Computed values

formula & space group & case & theory & remark & result & experiment \\
\hline
YbNi4P2 & P42/mnm & (001) facet, 8.8 Å thick & r2SCAN-L & doubtful: it includes the strain energy of another functional's geometry & surface energy 1.74 J/m2 & - \\
Cu2Sn2AsP2Sb & C2 & - & PET-OMat-S (machine-learned potential) & - & volume 24.3 Å³/atom & - \\
Mg2SnSiAs4 & I-4 & In substituting for Mg (site 2 of 2), 1 in 10 & DFT-HSE06 & doubtful: the k-mesh, or the interpolation on it, may be too coarse & substitution energy 1.56 eV & - \\
Ti3In & Pm-3n & In-site Cd (Cd_In), 1 out of 8 & DFT-r2SCAN & - & substitution energy 0.67 eV & - \\
MnSe & R-3m & - & HSEsol & not the ground state & largest spin moment on one atom 4.560 μB & - \\
NiCu2Si & I-4m2 & (100) surface, 7.2 Å film & DFT-HSE06 & - & work function 4.74 eV & - \\
ordered Hg0.6Zn0.4Te & Cm & Zn-site vanadium, 1 out of 6 & DFT-PBEsol & doubtful: the moment doesn't fit the electron count, so bands are partly filled on this k-mesh & net spin moment of the cell 2.889 μB; largest spin moment on one atom 2.349 μB & - \\
Ni2CuAl2 & R3m & neutral Ni-on-Cu antisite, 35-atom cell & DFT-HSE06 & - & density of states within about 0.4 eV of the Fermi level 0.332 states/eV per atom & - \\
HfWSi2C4 & P3m1 & - & DFT-HSE06 & - & density of states within about 0.4 eV of the Fermi level 0.269 states/eV per atom & - \\
Ti2In3 & P4/m & Ta substituting for Ti, 1 in 12 & DFT-HSE06 & - & density of states within about 0.4 eV of the Fermi level 0.422 states/eV per atom & - \\
CdSnZn2O4 & Pm & neutral Zn antisite on the Sn site (Zn_Sn), 32-atom simulation cell, with respect to the elemental phases & DFT (LDA) & doubtful: it includes the strain energy of another functional's geometry & formation energy 0.96 eV & - \\
Ta7Nb7V7C13P & R3 & - & DFT-r2SCAN & - & lattice constant a 8.269 Å; lattice constant c 21.71 Å & - \\
Ti2SiAsTe2 & - & 2D sheet & BEEF-vdW & - & work function 4.92 eV & - \\
Cd3Zn2Se4Te & R3m & neutral Zn vacancy (next to 3 Se and 1 Te), 40-atom cell & DFT-HSE06 & - & calculated gap between filled and empty levels 0.000 eV & - \\
BiInO3 & R3c & - & DFT-r2SCAN & - & volume 14.5 Å³/atom & BiInO3 (Pna21): volume = 13.99 Å³/atom (diffraction) \\
Mn2AuN & R-3m & (11-20) surface, 4.3 Å film & HISS & doubtful: this k-mesh is coarse for a metal & work function 4.11 eV & - \\